Computed values

Formula	Space group	System	expt.	Theory	Remark	Cell volume per atom [Å³/atom]
trigonal MgZn2Se2Te	P3m1	-	-	PET-OMAD-S (machine-learned potential)	-	26
tetragonal Si3GeSn2	I-4m2	+2% (001) biaxial strain	-	PET-OMat-S (machine-learned potential)	-	26
AgPt	P4/mmm	3 + 3 superlattice	-	PET-OMAD-S (machine-learned potential)	-	16
monoclinic Sr2Au4ZnAgAl4	C2/m	external pressure of 0.5 GPa	-	DFT-PBEsol	-	20
orthorhombic strontium hexafluorozirconate	Cmme	-	-	DFT (r2SCAN)	-	14
orthorhombic In2Al2NSb3	Pmm2	-	-	rMS-RPBEl	-	26
orthorhombic Pt-In compound Pt3In	Cmmm	-	Pt3In (Pm-3m): volume = 15.86 Å³/atom (diffraction)	r²SCAN+SOC	-	16
tetragonal AlBAs2	P-4m2	-	-	rMS-RPBEl	-	18
trigonal Ni9GaGe2 (nickel gallium germanide)	P-3m1	-	-	hybrid DFT (HSE06)	doubtful	11
tetragonal Hf-Ti-Mo-Pt compound HfTi3Mo2Pt2	I4mm	+1.2% (110) biaxial strain	-	DFT-PBEsol	-	16
cubic dicalcium silicide	Fm-3m	[001] axis strained uniaxially by +3%	-	PET-MAD-S 1.6 (machine-learned potential)	-	31
CaZrH6	Fm-3m	-	-	PET-MAD-S 1.6 (machine-learned potential)	-	18
monoclinic GaIn3As2PSb	Cm	-	-	PET-OMat-S (machine-learned potential)	-	29
tetragonal BaMgGe (barium magnesium germanide)	P4/nmm	-	volume = 28.42 Å³/atom (diffraction)	HSE12+SOC	-	29
WSn3S5Se3	Pm	-	-	BEEF-vdW	doubtful: it relaxed to a cell whose proportions differ from the given one's by over 8%	26
cubic Ti-Nb-V compound TiNbV4	F-43m	-	-	HSE12s	-	15
tetragonal Pb2AlNbO6 (lead aluminum niobium oxide)	P4/mmm	-	-	DFT (r2SCAN)	-	12
rhombohedral MoGeO2	R-3m	[11-20] axis strained uniaxially by -3%	-	SevenNet-0 (machine-learned potential)	-	14
rhombohedral Mg-Pt-Zn compound Mg2PtZn3	R-3m	-	-	PET-OMat-S (machine-learned potential)	-	16
B3 beryllium telluride	-	[001] axis strained uniaxially by -1.5%	-	TM	-	22
monoclinic Ti-Ni compound Ti2Ni3	C2/m	-	-	DFT (r2SCAN)	-	13
tetragonal Zr-Pt-Cu compound ZrPt2Cu	I4/mmm	-	-	PET-OMAD-S (machine-learned potential)	-	15
TiCoSi	P-62m	-	-	PET-MAD-S 1.6 (machine-learned potential)	-	13
tetragonal Sc3S4 (scandium sulfide)	I4/mmm	-	-	DFT-PBEsol	-	19
orthorhombic CsH2I	Pmmn	-	-	mBEEF	-	34
cubic Mg-Zr-Mn compound MgZrMn4	F-43m	-	-	MACE-MPA-0 (machine-learned potential)	-	14
tetragonal Zr-Zn-Al compound ZrZnAl2	P4/mmm	-	-	DFT (r2SCAN)	-	17
rhombohedral Cs2RbInF6 (cesium rubidium indium fluoride)	R-3	-	-	DFT (r2SCAN)	-	21
tetragonal Ti2VB2 (titanium vanadium boride)	P4/mbm	-	-	rev-vdW-DF2	-	11
rhombohedral ordered Si0.3Ge0.7	R3m	+2% (0001) biaxial strain	-	AM05	-	23
orthorhombic calcium trisulfide	Aea2	-	-	Hartree-Fock	doubtful: it relaxed to a cell whose proportions differ from the given one's by over 8%	26
trigonal ordered AlP0.875As0.125	P3m1	-	-	DFT-PBEsol	-	21